First-principles data

Formula & Symmetry & Case & Theory & Remark & Result & lab value \\
\hline
Li₂ReBr₂Cl₄ & P1̄ & - & r2SCAN+rVV10 & not the ground state; doubtful & hole mass (harmonic mean over directions) 1.646 m_e & - \\
orthorhombic AgCNS & Pnnm & -3% biaxial strain in the (001) plane & r2SCAN & - & calculated band gap 2.6 eV & AgCNS (C2/c): band gap = 3.4 eV (powder, nanostructure, diffuse reflectance) \\
Ti₂V₃C₄ & C2/m & - & BLYP & doubtful: it includes the strain energy of another functional's geometry & energy of formation -0.7 eV per atom & - \\
SrAg₂SiS₃Se & P1 & - & HSE06 & - & lowest optical phonon at the zone centre (negative if imaginary) 23.41 cm⁻¹ & - \\